With DFT (PBEsol), we obtain for Cu1 Ir1 [I41/amd] a θD from the mean sound velocity of 340.9 K. With DFT (PBEsol), we obtain for RbCsTl2BrCl3 [Pm] (remark: doubtful) a hole conductivity effective mass (directional harmonic mean) of 1.143 mₑ. Calculations on ScCu4Au [F-43m] with DFT (PBEsol) yield a bulk modulus B of 150 GPa. Calculations on HfMo2O8 [P-3m1] with rVV10 (remark: doubtful: it relaxed to a cell whose proportions differ from the given one's by over 8%) yield a lowest Γ-point phonon frequency excluding acoustic modes (imaginary reported as negative) of 19.64 cm-1. With PET-OMat-S (machine-learned potential), we obtain for As2 Ba1 Hf1 [R-3m] a lowest Γ-point phonon frequency excluding acoustic modes (imaginary reported as negative) of 77.23 cm-1. Calculations on F1 H7 Mg1 Sr1 Zn2 [Amm2] with PET-MAD-S 1.6+D3(BJ) (machine-learned potential) yield a highest phonon frequency at q = 0 for the cell used in the calculation of 1687 cm-1. With PET-OMat-S (machine-learned potential), we obtain for Ga5 Pd1 Sc1 [P4/mmm] a shear modulus (VRH average) of 32.78 GPa, a Hill Young's modulus EH of 86.50 GPa, a stiffness matrix element C11 of 135.2 GPa, a stiffness matrix element C12 of 34.96 GPa, a stiffness matrix element C13 of 60.03 GPa and a stiffness matrix element C33 of 142.6 GPa. With r2SCAN meta-GGA, we obtain for O3 Se1 Si2 [C2] (remark: doubtful: two programs disagree under PBEsol) an average lattice thermal conductivity at 300 K of 8.906 W/m·K and a κl,avg (300 K, no isotope scattering) of 9.012 W/m·K. With HSEsol, we obtain for Sr3AsClBr2 [P4/mmm] a lowest Γ-point phonon frequency excluding acoustic modes (imaginary reported as negative) of 28.97 cm-1. With DFT (PBEsol), we obtain for Mo2GaC [R3m] (remark: without LO-TO splitting) a highest Γ-point phonon frequency of 664 cm-1. Calculations on NiCu2Sn [P4/mmm] with DFT (PBEsol) yield a mean atomic volume of 13.3 Å³/atom. Experimentally, NiCu2Sn (Fm-3m) has a volume of 13.26 Å³/atom (diffraction). With r²SCAN+D3(BJ), we obtain for S4 Se2 Sn2 Zr1 [P3m1] (at 2 GPa) a lowest Γ-point phonon frequency excluding acoustic modes (imaginary reported as negative) of 28.31 cm-1. Calculations on Mn6N [P-31m] (+1.6% biaxial strain in the (0001) plane, other dimensions held) with r2SCAN meta-GGA yield a lowest Γ-point phonon frequency excluding acoustic modes (imaginary reported as negative) of 167.2 cm-1. With DFT (PBEsol), we obtain for Ge1 S1 Sn2 Te2 [P3m1] a shear modulus (VRH average) of 26.15 GPa, a Hill Young's modulus EH of 65.31 GPa, a stiffness matrix element C11 of 88.16 GPa, a stiffness matrix element C12 of 25.23 GPa and a stiffness matrix element C13 of 29.71 GPa. With PET-OMAD-S (machine-learned potential), we obtain for B2 PdCu [Pm-3m] (at 4 GPa) a mean atomic volume of 12.7 Å³/atom. In the lab, PdCu (Pm-3m) at ambient pressure shows a volume of 13.34 Å³/atom (diffraction). With PET-MAD-S 1.6 (machine-learned potential), we obtain for Mg1 Se3 Zn2 [P3m1] a bulk modulus B of 55 GPa. Calculations on PdGa2F6 [Fm-3m] with DFT-LDA yield a formation energy per atom of -1.56 eV/atom. With r2SCAN meta-GGA, we obtain for LaAuSn [P63mc] (+2% biaxial strain in the (0001) plane, other dimensions held) a lowest Γ-point phonon frequency excluding acoustic modes (imaginary reported as negative) of 45.41 cm-1. Calculations on Al1 Ga1 N3 Sc1 [I4mm] (at 7.5 GPa) with r2SCAN meta-GGA yield a lattice constant a of 3.023 Å, a c of 12.53 Å, a D_calc of 5.327 g/cc, an average distance from each atom to its closest neighbor of 2.014 Å, a distance from aluminum to the closest atom in its first coordination shell of 1.963 Å and a longest Al bond length in the first coordination shell of 2.138 Å. With HSE06 hybrid DFT, we obtain for Hf1 Ir4 Ta1 Zn2 [P4/mmm] (remark: doubtful: it includes the strain energy of another functional's geometry) a formation energy per atom of -0.80 eV/atom. With revTPSS, we obtain for Cu1 Ti1 Zr1 [Imma] a DOS within ~0.2 eV of EF of 1.578 states/eV per atom. With HSE06 hybrid DFT, we obtain for Au2 Li1 Na1 Pb2 Te4 [P2] (-3% uniaxial strain along [100]) a calculated Eg^dir of 1.952 eV, an E_strained − E_unstrained of 2.566 meV/atom and a σ (uniaxial, tension positive) of -0.852 GPa. With PET-OMat-S (machine-learned potential), we obtain for ordered Si0.5Ge0.1Sn0.4 [I-4m2] (at 8 GPa) a lowest Γ-point phonon frequency excluding acoustic modes (imaginary reported as negative) of 45.07 cm-1. Calculations on Cu1 Ga2 Li1 Se4 [I-4] (+1.5% uniaxial strain along [110]) with DFT (PBEsol) (remark: doubtful) yield a static dielectric constant κ of 10.9. Calculations on Ag1 Br2 Cl4 Na2 Tl1 [P1] with r²SCAN+SOC yield a formation energy per atom of -1.26 eV/atom. Calculations on Ga6 Nd1 Pd1 [P4/mmm] with optPBE-vdW yield a formation energy per atom of -0.47 eV/atom. With DFT (PBEsol), we obtain for C4 Mo1 Nb1 Ti6 [R3m] a stiffness matrix element C33 of 328.1 GPa, a stiffness matrix element C44 of 39.54 GPa, a VRH Poisson's ratio of 0.385, a longitudinal wave velocity of the polycrystalline aggregate of 6.327 km s⁻¹, a speed of sound (shear waves, polycrystal) of 2.732 km s⁻¹ and a θD from the mean sound velocity of 392.5 K. Calculations on LaNaOTe [P4/nmm] with r²SCAN+D3(BJ)-ATM yield a static dielectric constant κ of 16.0. With MACE-MPA-0 (machine-learned potential), we obtain for Ag1 Ir1 Ti4 [P4/mmm] (remark: without LO-TO splitting) a highest Γ-point phonon frequency of 315 cm-1. With HISS, we obtain for Al1 In1 Li2 S2 Se2 [P1] a calculated Eg^dir of 4.080 eV, a hole conductivity effective mass (directional harmonic mean) of 0.688 mₑ, a shear modulus (VRH average) of 20.30 GPa, a Hill Young's modulus EH of 52.58 GPa, a VRH Poisson's ratio of 0.295 and a longitudinal wave velocity of the polycrystalline aggregate of 4.491 km s⁻¹. With MACE-MPA-0+D3(BJ) (machine-learned potential), we obtain for Ac1 Br1 Ge1 Mg1 [R-3m] (at 1.5 GPa) (remark: without LO-TO splitting) a highest Γ-point phonon frequency of 268 cm-1. With HSE06 hybrid DFT, we obtain for AgFe2IO6 [R3] a D_calc of 5.891 g/cc, an average distance from each atom to its closest neighbor of 1.932 Å, a lattice constant a of 5.499 Å, a c of 14.29 Å and a ⟨dNN⟩ (Ag site, 6-fold coordination) of 2.541 Å.